{"compound": "In1 S1", "system": "2D slab, +0.8% uniaxial strain in its plane, at right angles to a shortest lattice vector", "method": "PBE", "average nearest-neighbor distance ⟨dNN⟩ [angstrom]": 2.548, "thickness t measured between outermost atomic centres [angstrom]": 5.168, "min. S–1NN distance [angstrom]": 2.548, "maximum first-shell bond length around sulfur [angstrom]": 2.552, "in-plane strain perpendicular to the loading direction [%]": -0.222}
{"compound": "Nb2MoVO8", "space_group": "Cmm2", "method": "PBEsol", "remark": "not the ground state", "density ρ [g/cm^3]": 5.799, "average nearest-neighbor distance ⟨dNN⟩ [angstrom]": 1.967, "a-axis length [angstrom]": 6.714, "unit-cell edge length b [angstrom]": 6.793, "c [angstrom]": 5.785, "mean Mo-site bond distance (CN = 6) [angstrom]": 2.010}
{"compound": "ordered Si0.5Ge0.5", "space_group": "Pm", "method": "SevenNet-l3i5 (machine-learned potential)", "formation energy per atom [eV atom⁻¹]": 0.00}
{"compound": "O2 Ti1", "space_group": "P3121", "experimental value": "O2 Ti1 (P42/mnm): volume = 10.39 Å³/atom (300 K, diffraction)", "method": "PBE", "cell volume per atom [Å3/atom]": 20.1}
{"compound": "Al4 Co1 Ni1 Pt2", "space_group": "I4mm", "system": "+2% biaxial strain in the (001) plane", "method": "PET-OMat-S (machine-learned potential)", "total energy per atom referenced to zero strain [meV per atom]": 1.791, "average in-plane stress (tensile positive) [GPa]": 1.147}
{"compound": "ordered Sn2.25Si0.75O4", "space_group": "C222", "method": "PW91", "harmonic average of the effective mass of holes over crystal directions [m_0]": 1.729}
{"compound": "As2 Ge1 Zn1", "space_group": "R3m", "system": "+3.6% shear strain between [1-100] and [0001]", "method": "rSCAN", "remark": "doubtful: the k-mesh, or the interpolation on it, may be too coarse", "density of states within about 0.2 eV of the Fermi energy [states/eV per atom]": 0.126}
{"compound": "Li2 Mo1 O6 Sn1", "space_group": "R-3", "system": "-1.5% biaxial strain in the (0001) plane", "method": "LDA", "computed smallest valence-to-conduction band gap at the same k-point [eV]": 2.797}